DFT results

Na2PtI2Br4 (P-1) was studied in r2SCAN+D3(BJ), where its volume equals 30 Å³ per atom.

SrMnF6 (R-3m) was studied in PET-OMat-S (machine-learned potential), where its volume equals 13 Å³ per atom.

Within r2SCAN-L, Mg2LaZn2 (Fmmm) is found to have a volume of 23 Å³ per atom.

Ga3SbAs2 (I-4m2) was studied in r2SCAN+D3(BJ)-ATM, where its volume equals 24 Å³ per atom.

ordered Hf0.5Ti0.5SnC2 (P3m1) was studied in vdW-DF-cx, where its volume equals 15 Å³ per atom.

Within PET-OMAD-S (machine-learned potential), Rb3TeF (Pm-3m) (+2% biaxial strain parallel to (001)) is found to have a volume of 34 Å³ per atom.

Within r2SCANh, GaB2P3 (P3m1) (-1.6% biaxial strain parallel to (0001)) is found to have a volume of 14 Å³ per atom.

LaAlSeS (Pm) was studied in PET-OMAD-S (machine-learned potential), where its volume equals 23 Å³ per atom.

MoNi2Al (P4/mmm) was studied in MACE-MPA-0 (machine-learned potential), where its volume equals 13 Å³ per atom.

F (elemental fluorine) (R-3m) (at 4 gigapascals) was studied in HSE06+D3 (remark: doubtful: two programs disagree under rVV10), where its volume equals 12 Å³ per atom.

Sr6Bi3IBr2 (C2/m) (+3% biaxial strain parallel to (001)) was studied in MACE-MPA-0 (machine-learned potential), where its volume equals 42 Å³ per atom.

VNiAs (P-62m) was studied in MACE-MPA-0 (machine-learned potential), where its volume equals 13 Å³ per atom.

ordered CuZn0.5Cd0.5VO4 (C2/m) (+4.5% biaxial strain parallel to (001)) was studied in PET-OMat-S (machine-learned potential), where its volume equals 13 Å³ per atom.

ZrV2N (P4/nmm) was studied in MS-B86bl, where its volume equals 13 Å³ per atom.

ZrTiGe (I4/mmm) was studied in MS-PBEl, where its volume equals 18 Å³ per atom.

ordered Sn0.5Ge0.5Se2 (C2/m) was studied in PET-OMat-S+D3(BJ) (machine-learned potential), where its volume equals 24 Å³ per atom.

Within PET-MAD-S 1.6+D3(BJ) (machine-learned potential), K2CdThS4 (P2/m) is found to have a volume of 26 Å³ per atom.

Within PBEsol, Na2PbGeSe4 (Cm) (+2.25% biaxial strain in the (010) plane) is found to have a volume of 25 Å³ per atom.

Hf2TiSiO8 (I-4m2) (at 3 GPa) was studied in TM, where its volume equals 11 Å³ per atom.

InGa2AlAs4 (Amm2) (-2% uniaxial strain along [100]) was studied in r2SCAN+D4, where its volume equals 24 Å³ per atom.

Within vdW-DF-C09, AlGa2P2Sb (Cm) is found to have a volume of 23 Å³ per atom.

Within r2SCAN+D3(BJ), Ge3Ga3Sb3SeS2 (P31m) (-2% uniaxial deformation along [11-20]) is found to have a volume of 26 Å³ per atom.

Within PET-OMat-S (machine-learned potential), CdCN2 (cadmium carbodiimide) (R-3m) (-0.75% uniaxial deformation along [1-100]) is found to have a volume of 14 Å³ per atom. Measurements on unstrained CdCN2 (R-3m) find a volume of 13.10 Å³/atom (diffraction).

MoNi3 (R-3m) was studied in MACE-MPA-0 (machine-learned potential), where its volume equals 12 Å³ per atom. As measured, MoNi3 (Pmmn) has a volume of 11.90 Å³/atom (diffraction).

Within PBEsol, CaOF (C2/m) is found to have a volume of 13 Å³ per atom.

TaPdS2 (P-6m2) was studied in PBEsol, where its volume equals 17 Å³ per atom.

Within r2SCAN+D3(BJ)-ATM+SOC, FrAgCuPo2 (I-4m2) is found to have a volume of 33 Å³ per atom.

Within HSE06, Cu2SnTe3 (Imm2) is found to have a volume of 29 Å³ per atom.

Within LDA, TaIrRhZn (I-4m2) (+1.5% uniaxial deformation along [001]) is found to have a volume of 14 Å³ per atom.

Ir5Cd (P4/mmm) was studied in PET-OMat-S (machine-learned potential), where its volume equals 15 Å³ per atom.

Within r2SCAN+rVV10, Pb3Zn2Te5 (I-4m2) is found to have a volume of 38 Å³ per atom.

rock-salt tantalum(IV) carbide (Fm-3m) was studied in r2SCAN+SOC, where its volume equals 11 Å³ per atom. In the lab, TaC (Fm-3m) shows a volume of 11.04 Å³/atom (diffraction).